Relaxed structures from a DFT study of Ni on W's site in WS2 (P63/mmc)

They can include metastable forms and reference structures, such as a clean host or a free molecule. Learned potentials proposed many of the starting structures, and made any amorphous part.

A periodic cell (NiS36W17, charge -2), relaxed in DD-RSH-CAM with forces of up to 0.10 eV/Å left:
54
Lattice="9.5115 0 0 4.7557 8.2372 0 0 0 12.4942" pbc="T T T"
S 4.759 0.921 1.541
S 9.491 3.747 1.521
S 7.954 6.432 1.541
S 3.18 3.679 1.567
S 6.343 3.682 1.567
S 11.081 6.408 1.563
S 4.762 6.456 1.595
S 1.581 0.933 1.664
S 7.936 0.952 1.665
W 3.231 1.855 3.129
W 6.268 1.861 3.131
W 4.761 4.598 3.118
W 7.914 4.62 3.092
W 11.105 4.577 3.097
W 6.433 7.289 3.133
W 9.505 7.325 3.119
W 12.615 7.289 3.132
Ni 9.506 1.275 3.178
S 1.625 0.9 4.639
S 7.894 0.916 4.642
S 9.491 3.652 4.6
S 4.755 0.912 4.712
S 3.168 3.689 4.662
S 6.358 3.694 4.66
S 4.763 6.439 4.663
S 7.971 6.394 4.689
S 11.066 6.374 4.668
S 3.171 1.842 7.814
S 6.341 1.842 7.814
S 9.511 1.843 7.811
S 4.755 4.588 7.814
S 7.928 4.585 7.811
S 11.093 4.585 7.81
S 6.341 7.332 7.814
S 9.513 7.333 7.814
S 12.68 7.333 7.813
W 1.588 0.931 9.364
W 4.76 0.931 9.366
W 7.932 0.93 9.365
W 3.172 3.677 9.365
W 6.347 3.677 9.366
W 9.515 3.676 9.367
W 4.76 6.422 9.365
W 7.931 6.418 9.365
W 11.101 6.418 9.366
S 3.168 1.84 10.917
S 6.343 1.84 10.918
S 9.511 1.841 10.918
S 4.755 4.588 10.917
S 7.927 4.585 10.92
S 11.095 4.585 10.921
S 6.341 7.333 10.916
S 9.513 7.33 10.917
S 12.681 7.333 10.918

A periodic cell (NiS36W17, charge -3, net moment 1 μB), relaxed in DD-RSH-CAM with forces of up to 0.30 eV/Å left:
54
Lattice="9.5115 0 0 4.7557 8.2372 0 0 0 12.4942" pbc="T T T"
S 4.749 0.914 1.538
S 9.506 3.782 1.501
S 11.106 6.442 1.54
S 7.926 6.464 1.54
S 1.612 0.925 1.61
S 7.883 0.926 1.614
S 3.183 3.664 1.561
S 6.356 3.661 1.566
S 4.764 6.434 1.585
W 3.226 1.829 3.121
W 6.262 1.815 3.124
W 4.763 4.585 3.108
W 7.941 4.648 3.063
W 11.109 4.619 3.071
W 6.377 7.298 3.134
W 9.508 7.329 3.108
W 12.647 7.283 3.135
Ni 9.5 1.554 3.274
S 9.508 3.649 4.553
S 3.164 3.678 4.64
S 6.38 3.677 4.629
S 1.692 0.869 4.728
S 4.746 0.903 4.696
S 7.804 0.865 4.733
S 4.765 6.407 4.668
S 7.953 6.403 4.668
S 11.08 6.388 4.671
S 3.171 1.836 7.815
S 6.342 1.836 7.815
S 9.512 1.838 7.813
S 4.756 4.582 7.815
S 7.928 4.581 7.815
S 11.094 4.58 7.814
S 6.339 7.327 7.815
S 9.511 7.329 7.816
S 12.681 7.328 7.813
W 1.59 0.924 9.367
W 4.761 0.927 9.37
W 7.931 0.924 9.368
W 3.174 3.669 9.369
W 6.345 3.669 9.37
W 9.515 3.671 9.371
W 4.759 6.417 9.37
W 7.928 6.415 9.37
W 11.102 6.413 9.369
S 3.169 1.834 10.925
S 6.345 1.833 10.926
S 9.512 1.835 10.924
S 4.757 4.581 10.924
S 7.926 4.581 10.924
S 11.096 4.581 10.925
S 6.34 7.329 10.924
S 9.513 7.326 10.923
S 12.681 7.329 10.924

A periodic cell (NiS36W17, charge +2), relaxed in DD-RSH-CAM with forces of up to 0.18 eV/Å left:
54
Lattice="9.5115 0 0 4.7557 8.2372 0 0 0 12.4942" pbc="T T T"
S 1.661 0.833 1.489
S 4.777 0.89 1.528
S 7.9 0.89 1.517
S 4.753 6.377 1.539
S 3.119 3.661 1.596
S 6.377 3.679 1.608
S 7.966 6.346 1.561
S 11.063 6.37 1.564
S 9.506 3.563 1.76
Ni 9.536 1.372 2.899
W 3.212 1.8 3.079
W 6.301 1.83 3.099
W 4.744 4.563 3.121
W 6.379 7.292 3.063
W 9.516 7.326 3.123
W 12.648 7.305 3.071
W 11.044 4.615 3.183
W 7.916 4.633 3.25
S 1.55 0.958 4.534
S 8.03 1.002 4.51
S 4.751 6.439 4.628
S 4.763 0.913 4.669
S 3.143 3.64 4.665
S 6.319 3.65 4.704
S 7.906 6.506 4.713
S 11.116 6.476 4.69
S 9.474 3.889 4.837
S 3.171 1.835 7.809
S 6.34 1.834 7.811
S 9.511 1.836 7.809
S 4.758 4.583 7.81
S 7.926 4.582 7.808
S 11.092 4.581 7.806
S 6.34 7.328 7.81
S 9.508 7.332 7.809
S 12.684 7.332 7.807
W 11.101 6.419 9.348
W 1.59 0.927 9.356
W 4.76 0.929 9.357
W 7.934 0.93 9.355
W 3.176 3.674 9.352
W 6.348 3.673 9.353
W 9.515 3.675 9.352
W 4.761 6.422 9.355
W 7.932 6.418 9.352
S 3.168 1.84 10.901
S 6.34 1.84 10.901
S 9.51 1.84 10.901
S 4.752 4.583 10.898
S 7.926 4.584 10.901
S 11.095 4.586 10.898
S 6.342 7.33 10.901
S 9.511 7.326 10.897
S 12.678 7.328 10.897

A periodic cell (NiS36W17, charge +2, net moment 2 μB), relaxed in DD-RSH-CAM:
54
Lattice="9.5115 0 0 4.7557 8.2372 0 0 0 12.4942" pbc="T T T"
S 1.715 0.811 1.47
S 7.818 0.837 1.466
S 4.755 6.362 1.547
S 4.765 0.898 1.564
S 3.114 3.645 1.623
S 6.381 3.662 1.613
S 7.961 6.383 1.554
S 11.069 6.376 1.579
S 9.493 3.712 1.659
Ni 9.524 1.658 2.808
W 3.187 1.768 3.117
W 6.323 1.793 3.114
W 4.746 4.553 3.132
W 6.368 7.27 3.078
W 9.511 7.328 3.133
W 12.663 7.299 3.076
W 11.055 4.63 3.206
W 7.925 4.661 3.2
S 1.581 0.916 4.587
S 7.969 0.958 4.569
S 4.753 6.42 4.642
S 4.766 0.914 4.675
S 3.148 3.634 4.684
S 6.351 3.644 4.687
S 7.908 6.481 4.722
S 11.125 6.483 4.695
S 9.494 3.869 4.791
S 3.168 1.83 7.811
S 6.341 1.83 7.811
S 9.511 1.832 7.813
S 4.755 4.578 7.811
S 7.927 4.578 7.811
S 11.093 4.578 7.81
S 6.34 7.325 7.811
S 9.51 7.324 7.813
S 12.682 7.326 7.81
W 1.59 0.923 9.357
W 4.761 0.924 9.355
W 7.933 0.923 9.357
W 3.175 3.669 9.352
W 6.347 3.668 9.351
W 9.517 3.67 9.355
W 4.761 6.415 9.353
W 7.931 6.413 9.354
W 11.104 6.414 9.353
S 3.17 1.833 10.898
S 6.34 1.834 10.897
S 9.511 1.833 10.901
S 4.754 4.577 10.896
S 7.924 4.578 10.898
S 11.096 4.579 10.898
S 6.34 7.322 10.897
S 9.511 7.322 10.896
S 12.681 7.322 10.897

A periodic cell (NiS36W17, charge -4), relaxed in DD-RSH-CAM with forces of up to 0.16 eV/Å left:
54
Lattice="9.5115 0 0 4.7557 8.2372 0 0 0 12.4942" pbc="T T T"
S 4.753 0.888 1.547
S 11.114 6.413 1.523
S 7.915 0.878 1.571
S 3.181 3.623 1.606
S 6.352 3.665 1.575
S 9.537 3.711 1.572
S 4.811 6.407 1.609
S 7.95 6.435 1.578
S 1.591 0.913 1.696
Ni 9.045 2.092 3.039
W 6.275 1.806 3.11
W 4.774 4.561 3.134
W 7.931 4.632 3.109
W 11.136 4.64 3.117
W 12.669 7.237 3.121
W 9.551 7.308 3.132
W 3.245 1.776 3.166
W 6.407 7.292 3.175
S 7.992 0.91 4.588
S 9.544 3.617 4.585
S 4.813 0.883 4.723
S 3.176 3.648 4.674
S 6.374 3.656 4.657
S 4.783 6.393 4.681
S 7.987 6.386 4.697
S 11.121 6.41 4.723
S 1.712 0.839 4.762
S 3.179 1.826 7.817
S 6.35 1.815 7.811
S 9.525 1.83 7.817
S 4.771 4.573 7.816
S 7.928 4.569 7.825
S 11.107 4.571 7.821
S 6.345 7.316 7.817
S 9.524 7.319 7.816
S 12.685 7.323 7.813
W 1.6 0.909 9.371
W 4.771 0.91 9.375
W 7.94 0.918 9.376
W 6.35 3.639 9.376
W 3.188 3.664 9.376
W 9.525 3.662 9.379
W 4.762 6.41 9.376
W 7.937 6.412 9.376
W 11.107 6.406 9.376
S 3.177 1.824 10.934
S 6.351 1.816 10.944
S 9.528 1.826 10.933
S 4.772 4.574 10.936
S 7.926 4.571 10.926
S 11.107 4.573 10.931
S 6.345 7.321 10.934
S 9.524 7.32 10.936
S 12.687 7.323 10.936

A periodic cell (NiS36W17, charge -4, net moment 2 μB), relaxed in DD-RSH-CAM with forces of up to 0.27 eV/Å left:
54
Lattice="9.5115 0 0 4.7557 8.2372 0 0 0 12.4942" pbc="T T T"
S 7.853 0.826 1.506
S 9.552 3.795 1.508
S 11.105 6.421 1.543
S 4.754 0.9 1.559
S 3.184 3.626 1.615
S 6.364 3.656 1.58
S 4.806 6.399 1.615
S 7.937 6.434 1.592
S 1.563 0.926 1.714
Ni 9.254 1.98 2.972
W 6.305 1.801 3.112
W 4.78 4.555 3.14
W 7.951 4.605 3.111
W 11.131 4.646 3.123
W 12.661 7.238 3.126
W 9.54 7.321 3.14
W 3.245 1.784 3.179
W 6.393 7.284 3.19
S 7.951 0.864 4.639
S 9.562 3.688 4.64
S 4.819 0.895 4.725
S 6.39 3.643 4.658
S 3.18 3.651 4.679
S 4.775 6.384 4.691
S 7.981 6.378 4.698
S 11.115 6.414 4.718
S 1.696 0.848 4.758
S 3.175 1.825 7.814
S 6.347 1.822 7.813
S 9.517 1.832 7.817
S 4.765 4.575 7.812
S 7.927 4.571 7.818
S 11.102 4.573 7.819
S 6.342 7.315 7.817
S 9.516 7.322 7.816
S 12.686 7.327 7.811
W 1.596 0.913 9.37
W 4.763 0.916 9.373
W 7.936 0.918 9.375
W 3.185 3.661 9.373
W 6.347 3.651 9.373
W 9.517 3.667 9.376
W 4.758 6.409 9.374
W 7.934 6.406 9.375
W 11.108 6.412 9.371
S 3.174 1.826 10.932
S 6.347 1.822 10.938
S 9.52 1.83 10.931
S 4.766 4.574 10.933
S 7.923 4.571 10.93
S 11.106 4.576 10.925
S 6.342 7.319 10.93
S 9.52 7.322 10.931
S 12.686 7.322 10.93

A periodic cell (NiS36W17, charge -2, net moment 2 μB), relaxed in DD-RSH-CAM with forces of up to 0.26 eV/Å left:
54
Lattice="9.5115 0 0 4.7557 8.2372 0 0 0 12.4942" pbc="T T T"
S 9.497 3.815 1.483
S 7.923 6.466 1.534
S 11.111 6.452 1.545
S 1.624 0.907 1.615
S 4.761 0.916 1.552
S 7.907 0.937 1.631
S 3.167 3.654 1.562
S 6.346 3.655 1.561
S 4.759 6.433 1.584
W 3.209 1.804 3.118
W 6.29 1.819 3.125
W 4.756 4.581 3.106
W 7.927 4.649 3.055
W 11.081 4.62 3.063
W 6.376 7.29 3.138
W 9.509 7.327 3.106
W 12.659 7.294 3.136
Ni 9.535 1.613 3.31
S 3.145 3.668 4.629
S 6.371 3.673 4.63
S 9.499 3.664 4.551
S 1.712 0.846 4.739
S 4.756 0.905 4.681
S 7.813 0.865 4.737
S 4.759 6.4 4.67
S 7.955 6.397 4.669
S 11.082 6.391 4.661
S 3.171 1.835 7.817
S 6.341 1.835 7.817
S 9.511 1.836 7.814
S 4.755 4.58 7.818
S 7.927 4.58 7.817
S 11.094 4.579 7.816
S 6.34 7.325 7.818
S 9.511 7.327 7.818
S 12.681 7.326 7.816
W 1.589 0.924 9.367
W 4.76 0.925 9.37
W 7.931 0.924 9.368
W 3.173 3.668 9.369
W 6.345 3.669 9.37
W 9.515 3.669 9.371
W 4.758 6.415 9.37
W 7.928 6.414 9.37
W 11.102 6.413 9.369
S 3.168 1.833 10.922
S 6.343 1.833 10.923
S 9.511 1.834 10.922
S 4.755 4.58 10.921
S 7.926 4.58 10.922
S 11.096 4.58 10.922
S 6.339 7.328 10.921
S 9.512 7.326 10.92
S 12.681 7.328 10.922

A periodic cell (NiS36W17, net moment 2 μB), relaxed in DD-RSH-CAM:
54
Lattice="9.5115 0 0 4.7557 8.2372 0 0 0 12.4942" pbc="T T T"
S 1.714 0.806 1.496
S 7.864 0.875 1.501
S 7.957 6.392 1.537
S 4.772 0.903 1.562
S 3.095 3.631 1.62
S 6.339 3.667 1.59
S 9.488 3.74 1.617
S 4.746 6.377 1.558
S 11.081 6.401 1.573
Ni 9.563 1.719 2.853
W 3.193 1.752 3.125
W 6.322 1.823 3.108
W 4.724 4.556 3.127
W 6.383 7.247 3.09
W 9.513 7.325 3.126
W 12.669 7.31 3.089
W 7.885 4.648 3.157
W 11.031 4.637 3.182
S 1.629 0.872 4.62
S 7.99 0.967 4.571
S 4.748 6.415 4.646
S 4.785 0.909 4.674
S 3.124 3.623 4.671
S 6.329 3.651 4.675
S 9.497 3.833 4.742
S 7.926 6.444 4.718
S 11.118 6.474 4.684
S 3.168 1.829 7.807
S 6.342 1.83 7.807
S 9.511 1.831 7.809
S 4.753 4.576 7.807
S 7.925 4.577 7.808
S 11.095 4.578 7.805
S 6.339 7.325 7.809
S 9.511 7.325 7.809
S 12.681 7.326 7.807
W 1.589 0.921 9.36
W 4.76 0.922 9.357
W 7.931 0.922 9.36
W 3.172 3.666 9.355
W 6.344 3.666 9.356
W 9.515 3.667 9.357
W 4.759 6.412 9.356
W 7.929 6.412 9.356
W 11.102 6.412 9.356
S 3.171 1.833 10.908
S 6.34 1.833 10.907
S 9.511 1.833 10.91
S 4.752 4.575 10.905
S 7.925 4.577 10.905
S 11.096 4.578 10.906
S 6.339 7.32 10.906
S 9.512 7.322 10.906
S 12.681 7.322 10.907

A periodic cell (NiS36W17, net moment 4 μB), relaxed in DD-RSH-CAM with forces of up to 0.18 eV/Å left:
54
Lattice="9.5115 0 0 4.7557 8.2372 0 0 0 12.4942" pbc="T T T"
S 7.945 6.426 1.544
S 1.647 0.89 1.579
S 4.767 0.91 1.563
S 7.901 0.876 1.576
S 3.156 3.658 1.584
S 6.353 3.658 1.579
S 9.474 3.735 1.574
S 4.759 6.428 1.578
S 11.084 6.409 1.56
W 3.196 1.8 3.116
W 6.306 1.814 3.125
Ni 9.521 1.809 3.131
W 4.754 4.577 3.119
W 7.923 4.637 3.115
W 11.082 4.615 3.125
W 6.396 7.287 3.123
W 9.515 7.324 3.119
W 12.643 7.3 3.112
S 1.635 0.845 4.667
S 4.755 0.909 4.676
S 7.878 0.915 4.665
S 3.158 3.657 4.656
S 6.354 3.662 4.66
S 9.521 3.736 4.667
S 4.754 6.429 4.657
S 7.954 6.412 4.694
S 11.093 6.423 4.677
S 3.17 1.83 7.818
S 6.34 1.83 7.817
S 9.511 1.83 7.817
S 4.755 4.577 7.818
S 7.926 4.576 7.818
S 11.096 4.576 7.817
S 6.34 7.322 7.819
S 9.511 7.323 7.819
S 12.681 7.323 7.818
W 1.59 0.92 9.368
W 4.76 0.921 9.368
W 7.931 0.92 9.367
W 3.174 3.665 9.367
W 6.345 3.665 9.367
W 9.516 3.665 9.367
W 4.76 6.412 9.368
W 7.93 6.411 9.367
W 11.102 6.411 9.367
S 3.169 1.831 10.918
S 6.341 1.831 10.917
S 9.511 1.831 10.917
S 4.755 4.576 10.916
S 7.926 4.576 10.916
S 11.096 4.576 10.916
S 6.34 7.323 10.917
S 9.512 7.322 10.916
S 12.68 7.323 10.917

A periodic cell (NiS36W17, charge -3, net moment 3 μB), relaxed in DD-RSH-CAM:
54
Lattice="9.5115 0 0 4.7557 8.2372 0 0 0 12.4942" pbc="T T T"
S 4.748 0.914 1.537
S 9.508 3.78 1.511
S 11.105 6.445 1.533
S 7.926 6.462 1.542
S 1.6 0.918 1.61
S 7.9 0.927 1.618
S 3.174 3.657 1.562
S 6.358 3.659 1.565
S 4.763 6.423 1.58
W 3.217 1.821 3.118
W 6.273 1.81 3.117
W 4.76 4.577 3.106
W 7.941 4.646 3.066
W 11.103 4.628 3.075
W 6.368 7.292 3.131
W 9.51 7.33 3.106
W 12.652 7.278 3.129
Ni 9.504 1.625 3.323
S 3.159 3.671 4.638
S 6.378 3.672 4.627
S 9.51 3.679 4.576
S 1.682 0.863 4.724
S 4.751 0.906 4.689
S 7.824 0.861 4.725
S 4.763 6.398 4.664
S 7.95 6.407 4.664
S 11.085 6.399 4.673
S 3.171 1.834 7.814
S 6.342 1.834 7.814
S 9.511 1.837 7.812
S 4.756 4.58 7.814
S 7.927 4.58 7.815
S 11.095 4.579 7.813
S 6.339 7.325 7.815
S 9.511 7.327 7.815
S 12.681 7.327 7.812
W 1.589 0.922 9.366
W 4.76 0.925 9.369
W 7.931 0.923 9.367
W 3.174 3.667 9.368
W 6.346 3.667 9.369
W 9.516 3.67 9.37
W 4.758 6.415 9.369
W 7.929 6.415 9.37
W 11.103 6.413 9.368
S 3.168 1.832 10.924
S 6.344 1.831 10.925
S 9.512 1.834 10.923
S 4.757 4.58 10.923
S 7.926 4.58 10.923
S 11.097 4.58 10.924
S 6.34 7.329 10.923
S 9.514 7.326 10.922
S 12.681 7.329 10.924

A periodic cell (NiS36W17, charge +1, net moment 3 μB), relaxed in DD-RSH-CAM with forces of up to 0.11 eV/Å left:
54
Lattice="9.5115 0 0 4.7557 8.2372 0 0 0 12.4942" pbc="T T T"
S 9.492 3.81 1.542
S 7.938 6.433 1.541
S 1.642 0.844 1.558
S 4.758 0.907 1.579
S 7.895 0.881 1.554
S 3.125 3.627 1.611
S 6.363 3.645 1.596
S 4.753 6.37 1.578
S 11.093 6.429 1.568
Ni 9.528 1.895 2.91
W 3.176 1.759 3.145
W 6.33 1.79 3.13
W 4.744 4.54 3.134
W 11.057 4.635 3.135
W 7.913 4.672 3.133
W 6.359 7.246 3.123
W 9.509 7.329 3.132
W 12.674 7.284 3.121
S 7.981 0.92 4.619
S 1.596 0.873 4.652
S 4.772 0.905 4.69
S 3.125 3.635 4.666
S 6.37 3.643 4.668
S 9.49 3.762 4.669
S 4.751 6.381 4.677
S 7.931 6.435 4.725
S 11.102 6.437 4.69
S 3.169 1.825 7.802
S 6.342 1.824 7.802
S 9.512 1.828 7.804
S 4.755 4.571 7.8
S 7.929 4.572 7.8
S 11.092 4.572 7.799
S 6.341 7.322 7.801
S 9.51 7.322 7.802
S 12.683 7.323 7.8
W 3.174 3.663 9.346
W 6.347 3.662 9.345
W 9.516 3.665 9.35
W 4.76 6.41 9.347
W 7.93 6.409 9.346
W 11.102 6.409 9.345
W 1.589 0.918 9.352
W 4.761 0.919 9.35
W 7.933 0.918 9.351
S 3.169 1.83 10.899
S 6.341 1.83 10.898
S 9.511 1.83 10.901
S 4.754 4.573 10.894
S 7.923 4.576 10.895
S 11.097 4.577 10.895
S 6.34 7.318 10.896
S 9.512 7.318 10.895
S 12.681 7.318 10.895

A periodic cell (NiS36W17, charge +1, net moment 1 μB), relaxed in HSE06 with forces of up to 0.13 eV/Å left:
54
Lattice="9.5115 0 0 4.7557 8.2372 0 0 0 12.4942" pbc="T T T"
S 1.678 0.83 1.489
S 7.854 0.852 1.485
S 4.758 6.365 1.546
S 4.765 0.902 1.564
S 3.116 3.647 1.616
S 6.383 3.659 1.614
S 7.956 6.381 1.56
S 11.068 6.375 1.575
S 9.493 3.643 1.685
Ni 9.518 1.626 2.823
W 3.174 1.776 3.116
W 6.333 1.793 3.117
W 4.746 4.55 3.127
W 6.361 7.294 3.075
W 9.511 7.327 3.127
W 12.667 7.314 3.068
W 7.934 4.645 3.202
W 11.053 4.616 3.194
S 1.566 0.928 4.583
S 7.979 0.968 4.562
S 4.751 6.423 4.632
S 4.762 0.912 4.667
S 3.145 3.637 4.68
S 6.351 3.644 4.686
S 7.911 6.479 4.706
S 11.126 6.479 4.68
S 9.494 3.876 4.797
S 3.17 1.831 7.808
S 6.342 1.83 7.807
S 9.512 1.833 7.81
S 4.756 4.578 7.807
S 7.926 4.58 7.809
S 11.096 4.579 7.807
S 6.341 7.327 7.809
S 9.511 7.327 7.809
S 12.684 7.328 7.808
W 1.59 0.923 9.358
W 4.761 0.923 9.355
W 7.932 0.924 9.357
W 3.175 3.668 9.353
W 6.346 3.667 9.353
W 9.516 3.67 9.354
W 4.761 6.414 9.354
W 7.931 6.414 9.354
W 11.102 6.415 9.353
S 3.171 1.835 10.902
S 6.34 1.835 10.902
S 9.512 1.836 10.904
S 4.755 4.577 10.901
S 7.926 4.58 10.901
S 11.097 4.58 10.901
S 6.341 7.323 10.902
S 9.512 7.324 10.901
S 12.681 7.323 10.901

A periodic cell (NiS36W17, net moment 2 μB), relaxed in HSE06 with forces of up to 0.24 eV/Å left:
54
Lattice="9.5115 0 0 4.7557 8.2372 0 0 0 12.4942" pbc="T T T"
S 1.692 0.822 1.506
S 7.893 0.896 1.524
S 7.959 6.379 1.547
S 4.772 0.904 1.561
S 3.102 3.64 1.614
S 6.333 3.673 1.588
S 4.75 6.39 1.556
S 11.078 6.39 1.572
S 9.488 3.651 1.659
Ni 9.575 1.67 2.869
W 3.182 1.765 3.119
W 6.322 1.835 3.108
W 4.724 4.567 3.122
W 6.385 7.274 3.084
W 9.514 7.321 3.121
W 12.665 7.327 3.082
W 7.888 4.623 3.162
W 11.03 4.619 3.18
S 1.627 0.881 4.617
S 7.987 0.977 4.561
S 4.749 6.433 4.635
S 4.779 0.909 4.664
S 3.129 3.631 4.667
S 6.317 3.658 4.676
S 9.495 3.819 4.743
S 7.928 6.441 4.702
S 11.118 6.47 4.673
S 3.169 1.831 7.809
S 6.342 1.832 7.809
S 9.511 1.833 7.81
S 4.753 4.578 7.809
S 7.924 4.578 7.81
S 11.095 4.579 7.808
S 6.339 7.326 7.811
S 9.512 7.325 7.81
S 12.682 7.327 7.809
W 1.589 0.922 9.359
W 4.76 0.923 9.357
W 7.931 0.923 9.359
W 3.173 3.667 9.356
W 6.344 3.667 9.357
W 9.515 3.668 9.356
W 4.758 6.413 9.357
W 7.93 6.413 9.357
W 11.101 6.413 9.357
S 3.171 1.834 10.905
S 6.34 1.834 10.905
S 9.511 1.834 10.907
S 4.753 4.577 10.904
S 7.925 4.578 10.904
S 11.095 4.578 10.905
S 6.34 7.322 10.904
S 9.512 7.324 10.904
S 12.681 7.324 10.905

A periodic cell (NiS36W17, charge -1, net moment 3 μB), relaxed in HSE06 with forces of up to 0.17 eV/Å left:
54
Lattice="9.5115 0 0 4.7557 8.2372 0 0 0 12.4942" pbc="T T T"
S 1.689 0.845 1.501
S 4.756 0.898 1.546
S 7.83 0.864 1.495
S 3.136 3.664 1.603
S 6.37 3.67 1.603
S 4.758 6.396 1.555
S 7.959 6.38 1.56
S 11.071 6.369 1.577
S 9.492 3.62 1.7
Ni 9.516 1.556 2.864
W 3.199 1.799 3.107
W 6.299 1.81 3.103
W 4.749 4.576 3.122
W 6.38 7.303 3.081
W 9.508 7.322 3.122
W 12.655 7.314 3.078
W 7.924 4.634 3.182
W 11.078 4.602 3.184
S 1.588 0.922 4.576
S 7.939 0.957 4.566
S 4.755 6.443 4.631
S 4.759 0.908 4.672
S 3.166 3.646 4.673
S 6.341 3.649 4.67
S 7.922 6.463 4.694
S 11.116 6.456 4.673
S 9.497 3.838 4.774
S 3.169 1.834 7.809
S 6.343 1.834 7.808
S 9.512 1.835 7.809
S 4.755 4.581 7.809
S 7.926 4.581 7.808
S 11.097 4.581 7.807
S 6.34 7.329 7.809
S 9.513 7.327 7.809
S 12.682 7.329 7.808
W 1.589 0.924 9.359
W 4.76 0.925 9.357
W 7.931 0.925 9.359
W 3.174 3.669 9.357
W 6.346 3.669 9.357
W 9.516 3.67 9.355
W 4.76 6.415 9.357
W 7.93 6.414 9.357
W 11.102 6.414 9.357
S 3.172 1.836 10.906
S 6.341 1.835 10.906
S 9.512 1.837 10.908
S 4.756 4.58 10.905
S 7.927 4.579 10.906
S 11.096 4.58 10.906
S 6.342 7.325 10.905
S 9.513 7.325 10.905
S 12.682 7.325 10.906

A periodic cell (NiS36W17, charge -2, net moment 2 μB), relaxed in HSE06 with forces of up to 0.30 eV/Å left:
54
Lattice="9.5115 0 0 4.7557 8.2372 0 0 0 12.4942" pbc="T T T"
S 9.511 3.832 1.43
S 4.748 0.918 1.549
S 3.209 3.673 1.542
S 7.925 6.48 1.536
S 11.109 6.451 1.547
S 6.356 3.655 1.557
S 4.764 6.472 1.603
S 7.91 0.948 1.674
S 1.567 0.965 1.671
W 7.953 4.631 3.024
W 11.126 4.589 3.036
W 6.272 1.814 3.136
W 3.222 1.858 3.121
W 4.772 4.599 3.105
W 6.395 7.334 3.143
W 9.506 7.326 3.106
W 12.629 7.305 3.157
Ni 9.424 1.413 3.402
S 9.513 3.535 4.452
S 3.174 3.693 4.634
S 6.395 3.684 4.621
S 1.685 0.881 4.72
S 4.734 0.902 4.694
S 11.057 6.345 4.654
S 4.774 6.421 4.671
S 7.965 6.373 4.657
S 7.765 0.834 4.774
S 3.173 1.84 7.819
S 6.341 1.84 7.819
S 9.513 1.841 7.815
S 4.758 4.585 7.818
S 7.93 4.583 7.817
S 11.096 4.582 7.816
S 6.343 7.329 7.817
S 9.513 7.331 7.819
S 12.683 7.329 7.817
W 1.59 0.928 9.366
W 4.761 0.929 9.369
W 7.933 0.927 9.366
W 3.175 3.673 9.368
W 6.348 3.673 9.368
W 9.517 3.673 9.37
W 4.762 6.42 9.368
W 7.931 6.418 9.369
W 11.104 6.416 9.368
S 3.169 1.837 10.92
S 6.345 1.837 10.919
S 9.513 1.838 10.919
S 4.759 4.585 10.918
S 7.928 4.584 10.92
S 11.099 4.584 10.92
S 6.342 7.333 10.918
S 9.515 7.329 10.918
S 12.684 7.332 10.919

A periodic cell (NiS36W17, charge -3, net moment 3 μB), relaxed in HSE06 with forces of up to 0.18 eV/Å left:
54
Lattice="9.5115 0 0 4.7557 8.2372 0 0 0 12.4942" pbc="T T T"
S 4.742 0.915 1.541
S 9.521 3.805 1.469
S 7.914 6.478 1.55
S 11.112 6.46 1.537
S 1.56 0.962 1.645
S 3.191 3.663 1.559
S 6.365 3.653 1.567
S 4.763 6.433 1.59
S 7.917 0.941 1.652
W 7.96 4.635 3.047
W 3.22 1.84 3.122
W 6.274 1.802 3.126
W 4.767 4.58 3.107
W 11.118 4.623 3.055
W 6.356 7.315 3.14
W 9.509 7.334 3.107
W 12.652 7.289 3.145
Ni 9.453 1.483 3.345
S 9.524 3.589 4.497
S 3.165 3.681 4.635
S 6.395 3.674 4.62
S 1.656 0.885 4.716
S 4.741 0.902 4.696
S 7.811 0.853 4.74
S 4.768 6.396 4.672
S 7.949 6.396 4.654
S 11.074 6.382 4.669
S 3.172 1.837 7.817
S 6.342 1.837 7.818
S 9.513 1.84 7.814
S 4.758 4.583 7.817
S 7.929 4.583 7.817
S 11.096 4.581 7.815
S 6.341 7.328 7.817
S 9.512 7.33 7.818
S 12.683 7.33 7.816
W 1.589 0.926 9.366
W 4.76 0.927 9.37
W 7.932 0.926 9.367
W 3.175 3.671 9.368
W 6.347 3.67 9.369
W 9.517 3.673 9.371
W 4.76 6.418 9.369
W 7.93 6.417 9.37
W 11.104 6.415 9.368
S 3.169 1.836 10.922
S 6.346 1.835 10.922
S 9.513 1.837 10.921
S 4.759 4.583 10.92
S 7.927 4.583 10.921
S 11.099 4.583 10.922
S 6.341 7.332 10.92
S 9.515 7.328 10.919
S 12.684 7.331 10.92

A periodic cell (NiS36W17, charge +1, net moment 1 μB), relaxed in DD-RSH-CAM with forces of up to 0.11 eV/Å left:
54
Lattice="9.5115 0 0 4.7557 8.2372 0 0 0 12.4942" pbc="T T T"
S 1.717 0.814 1.471
S 7.816 0.838 1.469
S 4.765 0.898 1.567
S 3.115 3.644 1.624
S 6.385 3.657 1.618
S 4.755 6.361 1.554
S 7.956 6.388 1.558
S 11.073 6.383 1.579
S 9.492 3.723 1.65
Ni 9.524 1.662 2.816
W 3.186 1.765 3.121
W 6.323 1.787 3.12
W 4.748 4.547 3.134
W 6.363 7.277 3.083
W 9.511 7.329 3.134
W 12.666 7.301 3.08
W 11.055 4.63 3.195
W 7.928 4.665 3.202
S 1.581 0.918 4.593
S 7.965 0.956 4.578
S 4.751 6.413 4.643
S 4.765 0.912 4.679
S 3.143 3.634 4.681
S 6.357 3.641 4.688
S 7.909 6.48 4.721
S 11.125 6.477 4.692
S 9.493 3.868 4.785
S 3.169 1.829 7.806
S 6.342 1.828 7.805
S 9.512 1.831 7.808
S 4.756 4.577 7.805
S 7.927 4.578 7.805
S 11.094 4.577 7.804
S 6.34 7.327 7.806
S 9.509 7.326 7.807
S 12.683 7.327 7.805
W 11.102 6.414 9.349
W 1.59 0.922 9.357
W 4.76 0.923 9.354
W 7.932 0.923 9.355
W 3.175 3.667 9.35
W 6.346 3.666 9.35
W 9.516 3.669 9.352
W 4.761 6.414 9.352
W 7.93 6.413 9.352
S 3.17 1.835 10.902
S 6.34 1.835 10.901
S 9.51 1.835 10.904
S 4.754 4.577 10.898
S 7.925 4.579 10.899
S 11.097 4.58 10.899
S 6.34 7.322 10.901
S 9.512 7.322 10.899
S 12.68 7.322 10.899
